Within GGA-PBEsol, Ag2HgSiSe4 in No. 31 is found to have a density ρ of 6.291 g/cc, an average nearest-neighbor distance ⟨dNN⟩ of 2.409 Å, a lattice constant a of 8.094 Å, a lattice parameter b of 7.211 Å, a unit-cell parameter c of 6.877 Å and a mean bond length at the Ag site for 4-fold coordination of 2.603 Å.

Within r2SCAN+rVV10, the neutral V_Se defect in Rb2Sc2Bi2Se in No. 139 (35-atom cell) is found to have an electronic DOS in a window of about ±0.4 eV centered on the Fermi energy of 0.302 states/eV per atom.

The Ta_Ti defect (10-fold site) in Ti2PtNiSi2 in No. 160 (1 in 8) was studied in r²SCAN, where its lattice constant a equals 4.041 Å, its unit-cell parameter c equals 19.90 Å, its average bond length at the dopant site (10 nearest neighbors) equals 2.692 Å and its volume change per atom equals 0.555 %.

A neutral Cd-on-Sb antisite in La2Cd2PSbO2 in P4mm (32-atom cell, from the pure elements) was studied in HSE (remark: doubtful: it includes the strain energy of another functional's geometry), where its formation enthalpy equals 1.73 eV.

Within MACE-MPA-0 (machine-learned potential), Cu substituting for Pd (site 2 of 3) in La2Pd4BiSb3 in P-4m2 (1 in 16) is found to have an energy of substitution of 0.85 eV.

Within r2SCAN+D3(BJ), the Se_O defect in mercuric oxide in No. 154 (1 in 12) is found to have an energy of substitution of 0.97 eV.

Within r²SCAN, the Zn_Pt defect (site 2 of 3) in Pt5Al in No. 12 (1 in 30) is found to have an electronic DOS in a window of about ±0.4 eV centered on the Fermi energy of 0.678 states/eV per atom.

Within MACE-MPA-0 (machine-learned potential), the (0 1 0) facet of Pd4CuSn in No. 12 (4.3 Å film) is found to have a surface formation energy of 1.29 J m⁻².

An ultrathin sheet of ordered Hf0.5Zr0.5SSe in No. 8 (1 layer) was studied in rev-vdW-DF2, where its VBM depth below vacuum equals 6.12 eV.

Within HISS, the neutral V_Ca defect (14-fold site) in CaPt3B in No. 162 (30-atom cell) is found to have an electronic DOS in a window of about ±0.4 eV centered on the Fermi energy of 0.195 states/eV per atom.

Within WC, rhombohedral aluminum carbide is found to have a calculated largest energy gap near the Fermi level of 1.290 eV and a calculated HOMO-LUMO gap of 1.290 eV. As measured, it has a band gap of 2.3 eV (single crystal, optical absorption).

The (1 0 1) facet of Lu2Cu2In in No. 127 (9.8 Å film) was studied in BEEF-vdW, where its work function Φ equals 3.48 eV.

The Ge_Sn defect in Rh2In2Sn in No. 127 (1 in 6) was studied in HSE12s, where its electronic DOS in a window of about ±0.4 eV centered on the Fermi energy equals 0.333 states/eV per atom.

Cs2TaCl4I2 in No. 139 was studied in r²SCAN, where its bulk elastic modulus equals 11 GPa.

Within r²SCAN, the S_O defect (4-fold site) in Mg2BiPO6 in No. 63 (1 in 24) is found to have an energy of substitution of 3.77 eV.

The neutral V_Ru defect (site 4 of 4) in Nb3Ru7Ir2 in No. 115 (48-atom cell) was studied in GGA-PBEsol, where its electronic DOS in a window of about ±0.4 eV centered on the Fermi energy equals 0.966 states/eV per atom.

Within MGGAC, the Mn_V defect (site 1 of 4) in HfNbV2C4 in No. 160 (25% Mn) is found to have an electronic DOS in a window of about ±0.4 eV centered on the Fermi energy of 0.364 states/eV per atom, a spin polarization ratio near the Fermi energy of -10.38 % and a highest spin magnetic moment among all atomic sites of 2.759 μ_B.

Cu substituting for Rh in Rh2Pd in I4/mmm (1 in 18) was studied in GGA-PBEsol, where its energy of substitution equals 0.13 eV.

The (11-20) facet of CdAlSbS in No. 160 (6.4 Å film) was studied in PET-OMat-S (machine-learned potential), where its surface formation energy equals 0.39 J m⁻².

Within r2SCAN+SOC, a neutral Mo vacancy in Ti2MoAl in P4/mmm (32-atom cell, from the pure elements) is found to have a formation enthalpy of 2.61 eV.

LaZnGe in No. 63 was studied in HSE, where its atomic volume equals 23.2 Å^3/atom.

The (0001) facet of Co2GaGe2 in No. 164 (9.4 Å film) was studied in DFT-LDA, where its work function Φ equals 4.63 eV.

A neutral Sn vacancy in Pd5SnSi in P4/mmm (28-atom cell, from the pure elements) was studied in GGA-PBEsol, where its formation enthalpy equals 3.78 eV.

The neutral Al_Hf defect in Hf2PdNi3Al2 in No. 115 (32-atom cell) was studied in SG4, where its electronic DOS in a window of about ±0.4 eV centered on the Fermi energy equals 0.599 states/eV per atom.

Within r²SCAN, the (1 0 0) facet of YAu2Al2 in No. 139 (6.1 Å film) is found to have an electronic DOS in a window of about ±0.2 eV centered on the Fermi energy of 0.648 states/eV per atom.

The (1 0 0) facet of Ag2CuInSe4 in No. 121 (14.2 Å film) was studied in rMS-RPBEl, where its calculated band gap equals 0.00 eV.

Within PBEsol+DMFT, the Al_Si defect in MnCo2Si in No. 123 (1 in 8) is found to have a largest persistent d-electron local moment in the paramagnet of 3.311 μ_B and a largest instantaneous d-shell magnetic moment of 3.509 μ_B.

A (001) film of HfIn2 (about 13 Å thick, with Ga for the outermost In) was studied in GGA-PBEsol, where its calculated band gap equals 0.00 eV.

Within HSE12, the (010) surface of Cd2ZnSe3 in Imm2 (18.9 Å film) is found to have a VBM depth below vacuum of 6.35 eV.

Within PET-OMat-S (machine-learned potential), the neutral I_Br defect in Na3BrI2 in No. 71 (30-atom cell, from the pure elements) is found to have a formation enthalpy of 0.60 eV.

Within DFT-LDA, ordered SrIrSi2.5Ge0.5 in No. 38 (remark: doubtful: it includes the strain energy of another functional's geometry) is found to have an E_form of -0.71 eV/atom.

The (1 1 0) facet of FeCoPt4Ni4 in No. 99 (7.5 Å film) was studied in r²SCAN, where its electronic DOS in a window of about ±0.2 eV centered on the Fermi energy equals 0.919 states/eV per atom, its spin polarization ratio near the Fermi energy equals -54.70 % and its highest spin magnetic moment among all atomic sites equals 3.348 μ_B.